## Li11Ta3O9F4 (space group Cm, no. 8)
r²SCAN+rVV10 results
magnetic moment: 0.00 μB/atom

## SnICl (space group Pca21, no. 29)
r²SCAN+rVV10 results
remark: without LO-TO splitting
highest zone-center phonon: 237 cm-1

## RuRhAs2 (space group P21/m, no. 11)
r2SCAN results
calculated band gap: 0.00 eV

## RaBaNi2O6 (space group P-6m2, no. 187)
r²SCAN+U results
highest vibration at Γ, without the longitudinal shift: 643 cm⁻¹
scattering efficiency of the strongest Raman line above 50 cm⁻¹: 1127.1 10⁻⁹ per cm and steradian
scattering efficiency of all the Raman lines above 50 cm⁻¹, longitudinal ones aside: 3355.7 10⁻⁹ per cm and steradian
share of the strongest Raman line in the area of all above 50 cm⁻¹, longitudinal ones aside: 34 %

## TiNb2 (space group P-3m1, no. 164)
r2SCAN results
formation energy: 0.01 eV/atom

## Y2ScGa6 (space group P6/mmm)
r2SCAN results
magnetic moment: 0.00 μB/atom

## NiAs-type zirconium monotelluride
PBE results
formation energy: -0.85 eV/atom

## defect chalcopyrite HgAl2Se4 (space group I-4)
r²SCAN+rVV10 results
formation energy: -0.81 eV/atom

## Hg3TiMoO2F8 (space group P21)
r2SCAN results
density: 5.94 g/cm³
energy above competing phases: 5 meV/atom
cohesive energy: 4.04 eV/atom

## CaInSnH (space group P3m1, no. 156)
r²SCAN+rVV10 results
electron effective mass: 0.22 m_e

## Ti2RuIr (space group Fm-3m, no. 225)
PBEsol results
volume: 14.3 Å³/atom

## HoTl (space group Pm-3m, no. 221)
r2SCAN results
remark: 4f moments left out
magnetic moment: 0.00 μB/atom

## LiCuIn2O4 (space group P-3m1, no. 164)
r2SCAN results
calculated Kane energy of the transition across the least direct gap: 0.00 eV

## tetraphosphorus heptoxide (space group P1, no. 1)
HSE06 results
magnetic moment: 0.00 μB/atom

## Li3TaO4 (space group C2/m)
r2SCAN results
density: 6.00 g/cm³
cohesive energy: 5.72 eV/atom

## strontium nitride chloride (space group R-3m, no. 166)
r2SCAN results
electronic permittivity: 4.29
lowest optical vibration at Γ: 109 cm⁻¹
highest vibration at Γ, with the longitudinal shift: 452 cm⁻¹
mean frequency of the polar vibrations: 166 cm⁻¹

## cesium zinc phosphate (space group Pna21, no. 33)
HSE06 results
magnetic moment: 0.00 μB/atom

## NaCaYF6 (space group P3, no. 143)
r2SCAN results
density: 4.05 g/cm³
energy above competing phases: -6 meV/atom
cohesive energy: 5.49 eV/atom

## La2ZnO2Te2 (space group P-4m2, no. 115), temperature: 300, grain: 20
Boltzmann equation in PET-MAD, on a structure that the potential relaxed and DFT didn't results
share of the lattice thermal conductivity that is tunnelling between modes at 300 K by the Boltzmann equation in a learned potential: 2 %
share of the heat-carrying phonons' scattering that is by four-phonon collisions at 300 K by the Boltzmann equation in a learned potential: 8 %
free path beyond which half of the heat is carried at 300 K by the Boltzmann equation in a learned potential: 28.6 nm
mean lattice thermal conductivity in grains of 20 nm at 300 K by the Boltzmann equation in a learned potential: 2.07 W/(m K)

## CaCo2Si2 (space group I4/mmm)
r2SCAN results
share of sunlight that a flat surface absorbs: 47 %
plasmonic quality −ε1/ε2 at 633 nm: 0.11
reflectance at 633 nm: 47 %
share of daylight that a film 10 nm thick passes: 41 %

## K5Au2AsO4 (space group P-42m, no. 111)
r²SCAN+rVV10 results
volume: 22.9 Å³/atom

## NaSrPtH6 (space group F-43m)
r2SCAN results
logarithmic mean energy of the phonons that couple in r2SCAN: 60.6 meV
London penetration depth without defects in r2SCAN: 72 nm
coherence length without defects in r2SCAN: 1208 nm
product of λ and the phonons' mean square energy in r2SCAN: 5652 meV²

## ReO2N (space group Cmcm, no. 63)
r²SCAN+rVV10 results
magnetic moment: 0.00 μB/atom

## OsSi4P4 (space group P1, no. 1)
r2SCAN results
remark: without LO-TO splitting
highest zone-center phonon: 530 cm-1

## CaBr2 (space group P-3m1)
HSE06 results
calculated band gap: 5.76 eV

## Mo3Te2O15 (space group Cc, no. 9)
r2SCAN results
density: 5.32 g/cm³
energy above competing phases: 18 meV/atom
cohesive energy: 4.80 eV/atom

## SrBiO2Cl (space group I4mm, no. 107)
HSE06 results
magnetic moment: 0.00 μB/atom

## Sr3O(O2)2 (space group I4/mmm)
r²SCAN, of the electrons alone, at long wavelengths results
refractive index: 1.811
birefringence: 0.099

## Tl4HgBr6 (space group Im-3m, no. 229)
r²SCAN+rVV10 results
volume: 36.3 Å³/atom
observed: Tl4HgBr6 (P4/mnc): volume 32.29 Å³/atom (diffraction)

## YCuZn2O4 (space group P-3m1, no. 164)
r2SCAN results
density: 5.38 g/cm³
energy above competing phases: 40 meV/atom
cohesive energy: 4.87 eV/atom

## SrY2Te3Se3 (space group Pmmn, no. 59)
r²SCAN+rVV10, for the best-conducting or the mean polarisation results
remark: above a zero of ε1 at 2.38 eV that is too damped to count
energy of the lowest plasmon for the best-conducting or the mean polarisation: 16.46 eV

## KAgPo (space group P4/nmm, no. 129)
r²SCAN+rVV10 results
formation energy: -0.58 eV/atom